DFT results

| compound | space group | case | functional | remark | calculated bandgap energy [eV] | experiment |
|---|---|---|---|---|---|---|
| A15 V3Si | - | - | DFT-LDA | - | 0.0 | band gap 0 eV (a metal, no gap) |
| rhombohedral perovskite CsGeCl3 | - | +1.5% strain along [1-100], no Poisson relaxation | HSE06@PBE | - | 2.9 | - |
| SrMnSbF | P4/nmm | - | RPBE | - | 0.4 | - |
| LiNbO3 | Pna21 | - | DFT (PBE) | - | 3.1 | LiNbO3 (trigonal, R3c): band gap 4.2 eV (single crystal) |
| ordered Mg0.5Zn0.5O | #160 | +2.4% strain along [11-20], no Poisson relaxation | HSE06@PBE | - | 3.2 | Mg0.5Zn0.5O (alloy, P63mc): band gap 4.5 eV (film) |
| ordered In0.5Ga0.5N | #115 | - | HSE06 hybrid DFT | - | 1.4 | In0.5Ga0.5N (alloy, wurtzite, P63mc): band gap 1.75 eV (film, 295 K, optical absorption) |
| Sb4Si3O12 | I-43d | - | DFT (PBEsol) | - | 3.9 | - |
| Sc3Al2BN6 | #156 | - | DFT (PBE) | - | 2.7 | - |
| ordered Hf0.5Ti0.5O2 | #113 | +2.4% (001) biaxial strain | HSE06 hybrid DFT | - | 4.0 | Hf0.5Ti0.5O2 (orthorhombic, Pbcn): optical gap 3.42 eV (nanostructure, nanocrystalline sputtered film, allowed indirect transition, optical transmission) |
| Sr2Cu3O4Cl2 | I4/mmm | - | DFT (PBEsol) | - | 0.0 | - |
| ScGa2PO7 | #8 | - | GW (G₀W₀@PBEsol) | - | 6.5 | - |
| InGa4AlN6 | #8 | - | DFT (PBEsol) | - | 1.5 | - |
| rhombohedral Sb | R-3m | +2.4% biaxial strain in the (0001) plane, other dimensions held | DFT-LDA | - | 0.0 | unstrained Sb (amorphous): band gap 0.1 eV |
| MoTe2 | - | two-dimensional structure, ε_biax = +1.6% in plane | DFT (PBE) | - | 0.0 | - |
| TaZrTi2Si4 | Pmmm | - | r²SCAN+rVV10 | - | 0.0 | - |
| FeCoNi | #38 | biaxially strained by +3% in the (001) plane, cell otherwise fixed | DFT (PBEsol) | - | 0.0 | - |
| ScRuAl2O6 | #146 | - | DFT (PBE) | - | 0.0 | - |
| TaWAl6 | #187 | - | WC | - | 0.0 | - |
| Si2GeC | #115 | uniaxially strained by +1.6% along [110] | DFT (PBE) | - | 0.0 | - |
| Mo3ReS8 | Pmm2 | -3% uniaxial strain along [100] | GFN1-xTB (tight binding) | doubtful: it relaxed to a cell whose proportions differ from the given one's by over 8% | 0.0 | - |
| Se5S | #5 | - | PBE+D3(BJ) | - | 0.7 | - |
| GaAl2N3 | #8 | uniaxially strained by -3.6% along [100] | DFT-LDA | - | 3.2 | GaAl2N3 (alloy, P63mc): band gap 4.87 eV (film, optical transmittance and reflectance) |
| LaYSc2O6 | #8 | - | GW (G₀W₀@PBE) | - | 4.9 | - |
| HfTi5N6 | #10 | -3.6% (001) biaxial strain | DFT-LDA | - | 0.0 | - |
| TiV2NbO8 | Pm | +2% biaxial strain in the (010) plane | HSE06 hybrid DFT | - | 0.0 | - |
| ordered Sc0.5In0.5N | #166 | P = 6 GPa | rev-vdW-DF2 | - | 1.9 | - |
| Pb2ZrTiO6 | #123 | - | HSE06 hybrid DFT | - | 3.6 | - |
| GeSiO4 | P21 | +1.5% uniaxial strain along [100] | GLLB-SC | - | 8.0 | - |
| InGaNAs | #24 | - | HSEsol | doubtful: the step to a band edge, which was taken from another method's bands, may not hold here | 0.0 | - |
| Sr2ZrPbO6 | P4/mmm | on the lattice of Sr2ZrRuO6 | r2SCAN meta-GGA | - | 1.6 | - |
| MnTe | #194 | -0.5% (0001) biaxial strain | DFT (PBEsol) | - | 0.0 | MnTe (P63/mmc): band gap 1.3 eV (roughly, an indirect gap, at liquid-helium temperature, on a bulk sample) |
| BaBiO2Br | #107 | uniaxially strained by +2% along [110] | HSE06@PBE | - | 2.8 | - |